First-principles data

DFT (PBEsol) run on In₄N₂PAs (space group P3m1, no. 156), neutral nitrogen-on-phosphorus antisite defect (NP), 32-atom cell, from the pure elements finished: formation energy = 0.31 eV
hybrid DFT (HSE06) run on CaY4Pt5, (101) film, about 10 Å thick ({510} on the underlying cubic axes), with Pd for the outermost Pt finished: density of states within about 0.2 eV of the Fermi level = 0.458 states/eV per atom
DFT (PBEsol) run on L10 FeNi (space group P4/mmm, no. 123) finished: bulk modulus = 209 GPa
DFT-LDA run on Ni₂CuAl₄ intermetallic (space group C2/m, no. 12) finished: density of states within about 0.4 eV of the Fermi level = 0.310 states/eV per atom
SevenNet-0 (machine-learned potential) run on Nb2W5 (space group R-3m), (0001) surface, 12.9 Å film finished: surface energy = 4.32 J/m2
DFT (PBEsol) run on manganese nickel germanide (MnNi₄Ge), film, in (100) orientation,, about 11 Å thick (on the ordered crystal's own axes), with Fe for the outermost Ni finished: work function = 4.11 eV
DFT (r2SCAN) run on Mg2CdHgSe4 (space group P3m1), In substituting for Cd, 1 in 4 finished: lattice constant a = 4.313 Å, lattice constant c = 13.94 Å, mean distance from the doped site to its 4 nearest neighbours = 2.669 Å, change in volume per atom = 1.085 %
DFT (r2SCAN) run on CaGa₄ intermetallic (space group I4/mmm, no. 139), strontium substitutional on calcium (SrCa), 1 in 9 finished: substitution energy = -0.26 eV
DFT (r2SCAN) run on In2STe2 (space group Imm2), (100) surface, 6.5 Å film finished: ionization energy = 5.78 eV
SevenNet-0 (machine-learned potential) run on NiAgCuAl₄ intermetallic (space group Pm, no. 6) finished: transverse speed of sound in a polycrystal = 1.845 km/s, elastic Debye temperature = 253.7 K
DFT (r2SCAN) run on NbReS4 (space group P-1), sheet, 1 layer finished: calculated smallest direct gap = 0.339 eV; vs measured: NbReS4 (alloy, P-6m2): optical gap = 1.03 eV (1 layer, FTIR absorption onset)
rMS-RPBEl run on CaZn₂Al₂ intermetallic (space group P4/nmm, no. 129) finished: density of states within about 0.4 eV of the Fermi level = 0.334 states/eV per atom